First-principles data

When Yb₂MoN₄ in Pnma is calculated with DFT-r2SCAN, the cell volume per atom is 14.6 A^3/atom. We ran r2SCAN+rVV10 on Cd₂AsSe₄F in Pnnm and found that its cell volume per atom is 24.3 A^3/atom. We ran r2SCAN+U+rVV10 on CoSbO₂(PO₄) in P-1 and found that its cell volume per atom is 11.5 A^3/atom. When Pr₂Cd₃Sb₄ in Pnma is calculated with r2SCAN+rVV10, the cell volume per atom is 30.8 A^3/atom. We ran DFT-r2SCAN on LaMg₂GaO₅ in P-1 and found that its cell volume per atom is 11.8 A^3/atom. We ran r2SCAN+rVV10 on MgAlPO in P2 and found that its cell volume per atom is 15.1 A^3/atom. When LaTh₂ in P-3m1 is calculated with r2SCAN+rVV10, the cell volume per atom is 32.2 A^3/atom. We ran r2SCAN+rVV10 on RbMgScS₃ in Cmcm and found that its cell volume per atom is 24.4 A^3/atom. When SrPtAl in P-6m2 is calculated with DFT-r2SCAN, the cell volume per atom is 24.9 A^3/atom. When ThN in P6₃/mmc is calculated with DFT-r2SCAN, the cell volume per atom is 17.4 A^3/atom. In the lab, ThN (Fm-3m) shows a volume of 17.01 Å³/atom (diffraction). We ran DFT-r2SCAN on PON in Cmcm and found that its cell volume per atom is 8.5 A^3/atom. When fcc Fe in Fm-3m is calculated with DFT-r2SCAN, the cell volume per atom is 12.1 A^3/atom. In experiments on it, the volume is 11.58 Å³/atom (diffraction).